Calculated properties

| formula | symmetry | functional | computed band gap [eV] | measured |
|---|---|---|---|---|
| cubic lithium oxide | Pn-3m | DFT-HSE06 | 4.2 | Li2O (Fm-3m): band gap = 8.0 eV |